BaY2CoO5 (Pnma): theory against experiment

Volume
- calculated, hybrid DFT (HSE06): 13.73 Å³/atom
- calculated, r²SCAN+U: 13.82 Å³/atom
- measured: 13.78 Å³/atom (diffraction)